Computed values

Compound & Space group & Case & Functional & Remark & Result & measured \\
\hline
(110) intermetallic La8Ag2Al surface & C2/m & 9.8 Å thick film & r2SCAN-L & - & DOS near EF (about ±0.2 eV) 1.369 states/eV per atom & - \\
Mo5S6Se4 & Cm & 2D sheet, 2-layer & optB88-vdW & - & electron affinity χ 4.4 eV & - \\
intermetallic PtPd6Au & P4/mmm & neutral point defect V(Pd) (next to 2 Au, 8 Pd and 2 Pt), vs. pure elements, 32 atoms/cell & hybrid DFT (HSE06) & doubtful: it includes the strain energy of another functional's geometry & formation energy 1.0 eV & - \\
(110) intermetallic ZrPtCuAl surface & F-43m & 8.9 Å thick film & PET-OMAD-S (machine-learned potential) & - & E_surf 1.5 J/m^2 & - \\
intermetallic Ta3NbFe12 & Im-3m & - & SevenNet-0 (machine-learned potential) & - & cell volume per atom 13 Å³ per atom & - \\
intermetallic Pd5Sn7 & I4mm & point defect As(Sn) (site 2 of 3), substituted fraction x = 1/21 & HSEsol & - & DOS near EF (about ±0.4 eV) 0.305 states/eV per atom & - \\
CaLaRh2Sn4 & P-1 & - & PET-OMat-S (machine-learned potential) & - & B0 67 GPa & - \\
La2AgAs2S & C2/m & - & DFT (PBEsol) & - & cell volume per atom 24 Å³ per atom & - \\
lead disulfide (PbS2) & Pnnm & (010) face, 10.5 Å thick film & DFT (PBEsol) & - & calculated lowest direct bandgap 0.629 eV & - \\
Cs4SSe & R-3m & neutral point defect V(S), vs. pure elements, 24 atoms/cell & DFT (PBEsol) & - & formation energy 3.8 eV & - \\
tetragonal spinel nickel(II) chromite & - & point defect Al(Ni), substituted fraction x = 1/4 & vdW-DF-C09 & - & DOS near EF (about ±0.4 eV) 0.789 states/eV per atom; spin polarization P close to the Fermi level -0.75 %; cell spin magnetic moment 26.37 μ_B; largest local magnetic moment (spin contribution) 2.701 μ_B & - \\
CaSi2O5 & P-1 & point defect In(Si) (site 5 of 5), substituted fraction x = 1/8 & DD-r2SCANH & - & calculated energy gap between occupied and unoccupied states 4.628 eV; cell spin magnetic moment 1 μ_B; largest local magnetic moment (spin contribution) 0.650 μ_B & - \\
hexagonal BaFeO3 & - & point defect Sc(Ba) (site 2 of 2), substituted fraction x = 1/6 & BEEF-vdW & - & DOS near EF (about ±0.4 eV) 0.332 states/eV per atom; spin polarization P close to the Fermi level -81.33 %; cell spin magnetic moment 18.99 μ_B; largest local magnetic moment (spin contribution) 3.680 μ_B & - \\
palladium silver thallium chloride PdAgTl2Cl6 & Fm-3m & neutral point defect Tl(Ag), vs. pure elements, 40 atoms/cell & DFT (LDA) & doubtful: it includes the strain energy of another functional's geometry & formation energy -0.9 eV & - \\
(001) Ca2BN2Cl surface & Pnma & 13.4 Å thick film & hybrid DFT (HSE06) & - & calculated lowest direct bandgap 0.659 eV & bulk Ca2BN2Cl (Pnma): band gap = 3.99 eV (powder, diffuse reflectance) \\
intermetallic TaVFe & Imma & - & PET-OMat-S (machine-learned potential) & - & B0 196 GPa & - \\
germanium(IV) oxide (GeO2) & - & (001)-oriented film, thickness of about 10 Å, with substitution of the outermost O by Te & DFT (PBEsol) & - & DOS near EF (about ±0.2 eV) 0.118 states/eV per atom & - \\
lutetium scandium tantalum oxide LuScTa2O8 & P2 & - & LAK & - & calculated largest energy gap near the Fermi level 4.830 eV; calculated energy gap between occupied and unoccupied states 4.830 eV & - \\
(010) intermetallic SrZn2InGa surface & Imm2 & 8.7 Å thick film & hybrid DFT (HSE06) & - & work function φ 3.6 eV & - \\
titanium disilicide (TiSi2) & P3212 & point defect Pd(Si), substituted fraction x = 1/18 & hybrid DFT (HSE06) & - & DOS near EF (about ±0.4 eV) 0.364 states/eV per atom & - \\
ruthenium boride Ru2B3 & P63/mmc & - & TM & - & DOS near EF (about ±0.4 eV) 0.207 states/eV per atom & - \\
hafnium zirconium titanium nitride HfZr4Ti2N7 & R3m & point defect C(N) (site 2 of 7), with 4.76% carbon & hybrid DFT (HSE06) & - & DOS near EF (about ±0.4 eV) 0.290 states/eV per atom & - \\
intermetallic Mg4PdZn2 & - & (0001)-oriented film, film thickness ~7 Å, plane indexed on the ordered lattice, In replacing the outermost Mg atoms & hybrid DFT (HSE06) & - & calculated E_gap 0.0 eV & - \\
TaWSSe3 & P3m1 & neutral point defect V(W) (next to 6 Se), calculated in a cell of 36 atoms & hybrid DFT (HSE06) & - & DOS near EF (about ±0.4 eV) 0.465 states/eV per atom & - \\
palladium aluminum germanide PdAl6Ge2 & P31m & - & WC & - & DOS near EF (about ±0.4 eV) 0.326 states/eV per atom & - \\
vanadium iron germanide V4FeGe3 & I4/mcm & (101) face, 8.5 Å thick film & BEEF-vdW & doubtful: it includes the strain energy of another functional's geometry & E_surf 1.7 J/m^2 & - \\
(001) intermetallic PtCu surface & I41/amd & 3.8 Å thick film & r2SCAN+SOC & - & DOS near EF (about ±0.2 eV) 0.866 states/eV per atom & - \\
LaAuAsH & P3m1 & - & DFT (r2SCAN) & - & calculated E_gap 0.7 eV & - \\
alpha-Ta2C & P-3m1 & - & DFT (PBEsol) & - & DOS near EF (about ±0.4 eV) 0.280 states/eV per atom; arithmetic mean of the Voigt and Reuss shear moduli 149.5 GPa; Hill Young's modulus EH 379.1 GPa; c11 493.7 GPa; c12 168.4 GPa; c13 150.6 GPa & - \\
CsCl-type rhodium aluminide & - & point defect Co(Rh), substituted fraction x = 1/16 & PET-OMat-S (machine-learned potential) & - & ΔE_sub 1.1 eV & - \\
Cs2CaF4 & I4/mmm & (001) surface, 14.7 Å film & r2SCAN+SOC & - & E_surf 0.2 J/m^2 & - \\
IrNiGe2Si2 & R-3m & neutral point defect Si(Ir), calculated in a cell of 24 atoms & HISS & - & DOS near EF (about ±0.4 eV) 0.245 states/eV per atom & - \\